## beta-CdP2
DFT-LDA results
static ε_r: 11.7

## Bi4O9B2 (P2_1/c)
r2SCAN+D3 results
static ε_r: 38.9

## cubic spinel Cr2CdO4
GGA-PBE results
static ε_r: 12.1

## TiCoO3 (R-3)
HSE results
static ε_r: 20.4
experimental value: static permittivity 18.96 (powder, 0 K, capacitance at 1 kHz)

## rutile MgF2 (P42/mnm)
r2SCAN+rVV10 results
static ε_r: 5.1
experimental value: static permittivity 5.29 (at 300 K, by the two-fluid substitution method, on a polycrystal)

## AlNdO3 perovskite (R-3c)
GGA-PBEsol results
static ε_r: 24.5
experimental value: static permittivity 21.9 (powder, dielectric measurement at 5 MHz)

## zinc-blende AlP (F-43m)
B3LYP results
static ε_r: 9.3
experimental value: static permittivity 9.8 (compilation)

## alpha-TeO2 (P4_12_12)
GGA-PBE results
static ε_r: 24.5
experimental value: static permittivity 23.4 (single crystal, 298 K)

## rock-salt RbCl (Fm-3m)
HSE results
static ε_r: 5.4
experimental value: static permittivity 5 (NaCl type)

## ZnBaF4 (Cmc2_1)
BLYP results
static ε_r: 14.5

## wurtzite ZnS (P6_3mc)
revPBE results
static ε_r: 9.4
experimental value: ZnS (phase not stated): static permittivity 8.3 (300 K)

## rock-salt RbBr (Fm-3m)
r2SCANh results
static ε_r: 4.8
experimental value: static permittivity 4.86 (298 K)

## Gd2CuO4 (I4/mmm)
r2SCAN, with PBEsol+U's ε∞ results
static ε_r: 20.3
experimental value: static permittivity 13.5 (single crystal, in the basal plane, 300 K, infrared reflectance)

## rock-salt CaS
r²SCAN results
static ε_r: 10.8
experimental value: static permittivity 9.3

## ZnBa2Si2O7 (C2/c)
r2SCAN+rVV10 results
static ε_r: 8.7
experimental value: static permittivity 7.5 (ceramic, microwave frequency)

## danburite (CaSi2B2O8)
PBE+D3 results
static ε_r: 7.4
experimental value: static permittivity 6.74 (by parallel-plate capacitance, on a single crystal)

## cubic BAs (F-43m)
B3LYP results
static ε_r: 8.9

## KIO4 (I4_1/a)
r2SCANh results
static ε_r: 5.6
experimental value: static permittivity 5.09 (scheelite structure, polycrystal, 298 K)

## Dy3Ga5O12 (Ia-3d)
r2SCAN+rVV10 results
static ε_r: 12.3
experimental value: static permittivity 12.36 (two-terminal capacitance at 1 MHz)

## N6H24Sb4S3O12F12 (P3)
BLYP results
remark: it relaxed far from the starting structure
static ε_r: 9.9
experimental value: static permittivity 7.6 (single crystal, along a, independent of temperature)

## rutile-type MnF2
PBE0 results
static ε_r: 7.5

## Li2SO4·H2O (P2_1)
PBE+D3 results
static ε_r: 5.7
experimental value: static permittivity 10.3 (298 K, component eps22)

## Ga2BaSi2O8 (C2/c)
B3LYP results
static ε_r: 7.9
experimental value: Ga2BaSi2O8 (phase not stated): static permittivity 7.6 (ceramic, microwave frequency)

## langasite-type TaGa3Sr3Si2O14
r2SCAN+D3 results
static ε_r: 13.7
experimental value: static permittivity 11.8 (langasite type, single crystal, along a, 298 K)